Computed values

Within RPBE+D3, the (11$\bar{2}$0) facet of ordered Sn$_{0.25}$Ge$_{0.75}$ (space group R3m) (H-terminated 8.3 Å slab) is found to have an ionization potential (IP) of 4.41 eV. Within DFT (LDA), a 2D sheet of ordered GeS$_{0.5}$Se$_{0.5}$ (space group Pmc2$_{1}$) (2-layer-thick film) (remark: doubtful) is found to have an ionization potential (IP) of 4.98 eV. Experimentally, GeS0.5Se0.5 (alloy, Pnma) has an ionisation energy of 5.6 eV (XPS). Within DFT-PBE, the (100) facet of ordered Sr$_{0.5}$Ca$_{0.5}$TiO$_{3}$ (space group I$\bar{4}$2m) (thickness t = 5.4 Å) is found to have an ionization potential (IP) of 5.39 eV. Within r2SCAN+rVV10, the (010) facet of clinosafflorite (cobalt diarsenide) (thickness t = 11.6 Å) is found to have an ionization potential (IP) of 5.17 eV. Within PBEsol+D3(BJ), the (010) surface of HgZn3S4 (space group Cm) (7.7 Å film) is found to have an ionization potential (IP) of 6.10 eV. Within PBE+D3(BJ), the (100) facet of In$_{2}$AlAs$_{3}$ (space group Imm2) (thickness t = 6.3 Å) is found to have an ionization potential (IP) of 5.03 eV. The (110) facet of magnesia (thickness t = 9.0 Å) was studied in DFT-PBE, where its ionization potential (IP) equals 4.67 eV. As measured, MgO (Fm-3m) has an ionisation energy of 6.7 eV (MIES). A 2D sheet of SnHfO$_{3}$ (space group R$\bar{3}$) (layer number N = 1) was studied in DFT (LDA), where its ionization potential (IP) equals 5.58 eV. Within hybrid DFT (HSE06), the (11$\bar{2}$0) facet of CdZn$_{2}$SeTe$_{2}$ (space group P3m1) (thickness t = 4.3 Å) is found to have an ionization potential (IP) of 6.05 eV. The (001) facet of NaCl-type ytterbium(II) sulfide (thickness t = 8.5 Å) was studied in HSEsol (remark: 4f levels left out), where its ionization potential (IP) equals 5.60 eV. Within DFT-PBEsol, the (001) facet of clausthalite (lead(II) selenide) (thickness t = 9.2 Å) is found to have an ionization potential (IP) of 4.43 eV. The (100) facet of ordered Ge$_{0.75}$Si$_{0.25}$ (space group C2/m) (H-terminated 19.5 Å slab) was studied in HSE06@PBE, where its ionization potential (IP) equals 4.67 eV. A 2D sheet of CuTe$_{2}$Cl was studied in hybrid DFT (HSE06), where its ionization potential (IP) equals 5.98 eV. Within PW91, the (010) facet of TiGeO$_{4}$ (space group Cmmm) (thickness t = 6.4 Å) is found to have an ionization potential (IP) of 7.87 eV. Within optB88-vdW, a 2D sheet of ordered WS$_{1.5}$Te$_{0.5}$ (space group Pmn2$_{1}$) (layer number N = 1) (remark: doubtful) is found to have an ionization potential (IP) of 6.06 eV. A 2D sheet of PbSnS$_{2}$ (space group P2$_{1}$/m) (2-layer-thick film) was studied in hybrid DFT (HSE06), where its ionization potential (IP) equals 4.15 eV.